First-principles data

O7 Ta1 Y3 in Cmcm
functional: MACE-MPA-0 (machine-learned potential)
average volume per atom: 13.6 Å³ per atom
experiment: O7 Ta1 Y3 (C2221): volume 13.17 Å³/atom (diffraction)

O4 Sn3 Zn1 in Amm2
functional: MACE-MPA-0+D3(BJ) (machine-learned potential)
average volume per atom: 18.0 Å³ per atom

Fe1 S2 Se2 Ti2 in C2/m
functional: MACE-MPA-0 (machine-learned potential)
average volume per atom: 17.4 Å³ per atom

Al1 Co1 In1 Ni1 in I4/mmm
functional: GGA-PBEsol
average volume per atom: 13.3 Å³ per atom

O8 Si3 Zr1 in Cmmm
functional: rigid-ion Morse (force field)
average volume per atom: 9.4 Å³ per atom

ordered Si1.5Ge0.5C in C2
functional: PET-OMat-S (machine-learned potential)
average volume per atom: 13.8 Å³ per atom

HfZr2GeO8 in P2/m
functional: SevenNet-l3i5 (machine-learned potential)
average volume per atom: 12.3 Å³ per atom

AgCuZn3 in P3m1
functional: PET-OMAD-S (machine-learned potential)
average volume per atom: 15.3 Å³ per atom